1. ordered InSb0.75As0.25 [P-43m]: r2SCAN+rVV10 atomic volume 33 Å3/atom
2. K2La2Zr3O10 [P2_1/c]: DFT-r2SCAN atomic volume 15 Å3/atom
3. VMnP [P4/nmm]: r2SCAN+rVV10 atomic volume 12 Å3/atom
4. ZnBeSe2 [Pmn2_1]: HSEsol atomic volume 19 Å3/atom
5. CaPbAl4Si4O16 [P-3]: r2SCAN+rVV10 atomic volume 13 Å3/atom
6. KCuSc2S4 [Cmcm]: DFT-HSE06 atomic volume 20 Å3/atom
7. cubic indium germanate: r2SCAN+rVV10 atomic volume 10 Å3/atom [measured: In2Ge2O7 (C2/m): volume 12.73 Å³/atom (300 K, diffraction)]
8. TiNb3Al8 [I4/mmm]: DFT-r2SCAN atomic volume 16 Å3/atom
9. LuInS2 [R-3m]: r2SCAN+rVV10 atomic volume 24 Å3/atom
10. RhPd4Ga2Al4 [P-3m1]: DFT-r2SCAN atomic volume 15 Å3/atom
11. Sr16Ca7HfGeW7O48 [P1]: r2SCANh atomic volume 14 Å3/atom
12. Ba4La6Si6O25 [Pm]: DFT-r2SCAN atomic volume 15 Å3/atom
13. CaGa4O7 [C2/c]: DFT-r2SCAN atomic volume 14 Å3/atom [measured: volume 13.36 Å³/atom (diffraction)]
14. Cu2AuBeZn [I4mm]: DFT-r2SCAN atomic volume 12 Å3/atom
15. Hf12InPbGe4C6 [P-6]: DFT-r2SCAN atomic volume 16 Å3/atom
16. BiRhTi4Sn14O40 [P-1]: r2SCANh atomic volume 12 Å3/atom